Computed values

With r2SCAN+rVV10, we obtain for L12 Fe₃Ge a density of states N(E) averaged over approximately E_F ± 0.4 eV of 0.495 states/eV per atom and a maximum site-projected spin moment of 2.751 Bohr magnetons. As measured, Fe3Ge (Pm-3m) has an ordered moment of 2.2 μB (for Fe, by magnetisation measurements).
With r²SCAN, we obtain for a neutral Pt vacancy in Pt2Pd8Bi (space group P-1) (33-atom cell) an average nearest-neighbor outward relaxation at the defect site of -0.037 Å and a largest host-atom relaxation distance of 0.126 Å.
With r2SCAN+D3(BJ), we obtain for a Ta_{Hf} center (site 2 of 3) in Hf₃S₄Te₂ (space group P3m1) (1 out of 12) a ΔE_sub of 2.61 eV.
Calculations on Ca₂C₃ (space group Pnnm) with PET-MAD-S 1.6 (machine-learned potential) yield a θ_D from the mean sound velocity of 353.7 K.
With vdW-DF-cx, we obtain for PdF₃ (space group P321) (remark: doubtful: it relaxed to a cell whose proportions differ from the given one's by over 8%) a V/N of 13.5 Å^3/atom. In the lab, it shows a volume of 13.03 Å³/atom (diffraction).
Calculations on Ca substituting for Fe in L12 Ni3Fe (space group Pm-3m) (1 in 8) with r2SCAN-L (remark: doubtful: it includes the strain energy of another functional's geometry) yield a ΔE_sub of 1.40 eV.
With optB88-vdW, we obtain for an Y_{La} center (11-fold site) in CoLa₂Ge₂ (space group C2/m) (1 out of 12) a density of states N(E) averaged over approximately E_F ± 0.4 eV of 0.828 states/eV per atom.
With HSE06, we obtain for the (010) face of AlCuSeTe (space group Cc) (12.2 Å thick) a mean NN distance of 2.450 Å, a slab thickness between the outermost nuclei of 11.24 Å and a minimum interatomic distance of 2.377 Å.